Calculated properties

Compound	Symmetry	System	Method	Remark	Result	experiment
Ni2Cu6O7	Fm-3m	-	r²SCAN	-	mass density 7.02 g/cm3; signed distance to the hull of all other phases (positive above) 177 meV/atom; cohesive energy (E_coh) 4.14 eV atom⁻¹; electronic density of states at the Fermi level N(EF) 0.51 per eV per atom	-
Nb6La4O19	I222	-	r²SCAN	-	ΔHf -3.2 eV atom⁻¹	-
Zn2BaB3As2N3	P321	-	HSE	-	calculated smallest direct gap 1.34 eV; calculated Eg (with SOC) 1.24 eV	-
RuLaSi	P4/nmm	-	r²SCAN	-	ΔHf -0.8 eV atom⁻¹	-
TiO2	Cmcm	-	r²SCAN	-	ΔHf -3.3 eV atom⁻¹	TiO2 (phase not stated): formation enthalpy = -939.7 kJ/mol (298.15 K)
Bi3Sr6O	Cmc2_1	-	r²SCAN+rVV10	-	surface energy of the most stable facet and termination 0.54 J/m^2; electron work function for the energetically most favorable surface orientation and termination 2.74 eV	-
Ga2S3	Cmc2_1	-	r²SCAN+rVV10	-	shear modulus 27 GPa; Young's modulus of elasticity 65 GPa	-
Pd5YAs	P4/mmm	-	r²SCAN	-	ΔHf -0.7 eV atom⁻¹	-
BiCa2I	R-3m	start: r²SCAN	GW (G₀W₀@r²SCAN)	-	calculated Eg 2.0 eV	-
Hf6O11S	P21/c	face: (6 1 -1)	r²SCAN	-	fractional area of the dominant set of symmetry-equivalent faces on the Wulff polyhedron 56 %; flatness of the equilibrium crystal shape 2.58; particle elongation (Gibbs–Wulff construction) 1.13; particle sphericity from the Wulff construction 0.75	-
Be31ZnC16	I-43m	-	r²SCAN	-	mass density 2.70 g/cm3; signed distance to the hull of all other phases (positive above) 47 meV/atom; cohesive energy (E_coh) 5.26 eV atom⁻¹	-
YMg3BeB15	Pm	-	r²SCAN	-	B0 156 GPa	-
Al2CoV9	P-3c1	-	r²SCAN	-	mass density 5.99 g/cm3; signed distance to the hull of all other phases (positive above) 83 meV/atom; cohesive energy (E_coh) 4.65 eV atom⁻¹; electronic density of states at the Fermi level N(EF) 1.26 per eV per atom	-
SnCaSr	Pnma	-	r²SCAN	-	net magnetization 0.0 μ_B/atom	-
CoTbP (11-24)	P6_3/mmc	no spin	r²SCAN	-	surface energy 1.6 J/m^2	-
double perovskite WCa3O6	-	-	HSEsol	-	average volume per atom 13 Å³/atom	volume = 12.91 Å³/atom (diffraction)
ordered Cd0.5Zn0.5Te0.25Se0.75	C2	-	r²SCAN+rVV10	-	shear modulus 20 GPa; Young's modulus of elasticity 54 GPa	-
Zn4Er3Si4	Fmm2	-	r²SCAN	-	shear modulus 38 GPa; Young's modulus of elasticity 101 GPa	-
Sn6NiDy2	Fm-3m	-	r²SCAN	-	ΔHf -0.2 eV atom⁻¹	-
Y6WO12	R-3	-	DD-r²SCANH with spin-orbit coupling	-	calculated Eg 5.4 eV	-
NaGe2N3	Cmc2_1	-	HSE	-	calculated Eg 4.0 eV	-
GaV8C4 (201)	C2/m	-	r²SCAN+rVV10	-	surface energy 3.0 J/m^2	-
HfSnO3	P21/c	-	HSE	-	calculated Eg 2.9 eV	-
PbSc7In7SnF48	P1	-	r²SCAN0	-	net magnetization 0.0 μ_B/atom	-
HfCu3LiTeS3	R3m	-	HSE	-	calculated Eg 2.5 eV	-
AlY2BN4	I-4	-	HSE	-	average volume per atom 11 Å³/atom	-
Cu29S4	P4mm	-	r²SCAN+rVV10	-	ΔHf 0.0 eV atom⁻¹	-
TaRhO4 (100)	I4_1md	-	r²SCAN+rVV10	-	surface energy 1.5 J/m^2	-
KTi6Ru6Al2Bi2	P-4m2	-	r²SCAN	-	ΔHf -0.7 eV atom⁻¹	-
SnCdRhLi (111)	F-43m	-	r²SCAN	on the Cd side of (111), next to Rh	DFT-r2SCAN energy of side-by-side H2 dissociation products -0.47 eV	-
V7Mg32CuO40	P4/m	-	r²SCAN+U	-	calculated Eg 0.3 eV	-
BaTb2S4	Pnma	(100) surface	r²SCAN	-	surface energy 0.7 J/m^2	-